Calculated properties

ScSbSe₂Te [R3m, no. 160], atomically thin sheet, 2 layers thick
functional: SCAN
remark: doubtful
work function φ: 6.36 eV

B20 CoSi, neutral oxygen interstitial defect (Oᵢ), cell size N_atoms = 32
functional: PBEsol
displacement d_max of the most displaced host atom: 0.192 Å

Cd₃SeS₂ [Imm2, no. 44]
functional: PBEsol
cell volume per atom: 25.8 Å3/atom

MnHf₂ [Fd3̄m, no. 227], magnesium incorporated on the manganese sublattice (MgMn), 1 in every 8 substituted
functional: SevenNet-l3i5 (machine-learned potential)
ΔE_sub: 1.26 eV

(112̄0)-oriented Al₂NP surface [P3m1, no. 156], film 8.7 angstroms in thickness
functional: r2SCAN
remark: doubtful: it includes the strain energy of another functional's geometry
E_surf: 0.40 J m⁻²

Pb2SeTe [R-3m], neutral Te-on-Se antisite, 28-atom cell
functional: LDA
calculated largest spacing between adjacent energy levels near the Fermi level: 0.287 eV
calculated HOMO-LUMO gap: 0.287 eV
experimental value: undoped PbSe0.5Te0.5 (alloy, Fm-3m): band gap 0.3 eV (300 K, optical gap)

(010)-oriented SrBa₂Si₆ surface [C2/m, no. 12], film 8.0 angstroms in thickness
functional: PBEsol
work function φ: 3.33 eV

thenardite (Na₂SO₄), (010) slab, film 12.2 angstroms in thickness
functional: PBEsol
E_surf: 0.42 J m⁻²

(110)-oriented cubic GaAs surface, film 12.1 angstroms in thickness
functional: WC
E_surf: 0.71 J m⁻²
experimental value: surface energy 0.86 J/m² (zinc-blende, (110) face)

BiSb₃Te₆ [Cm, no. 8], atomically thin sheet, 1-layer
functional: LDA
ionization potential (IP): 5.25 eV

Zn₅HgS₃Se₃ [P3m1, no. 156], magnesium incorporated on the zinc sublattice (MgZn) (site 1 of 5), 1 in every 15 substituted
functional: PET-MAD-S 1.6+D3(BJ) (machine-learned potential)
ΔE_sub: -1.08 eV

(001)-oriented rock-salt PbS surface, film 6.0 angstroms in thickness
functional: PBE0@PBE
ionization potential (IP): 5.31 eV
experimental value: PbS (Fm-3m): ionisation energy 5 eV (photoemission threshold)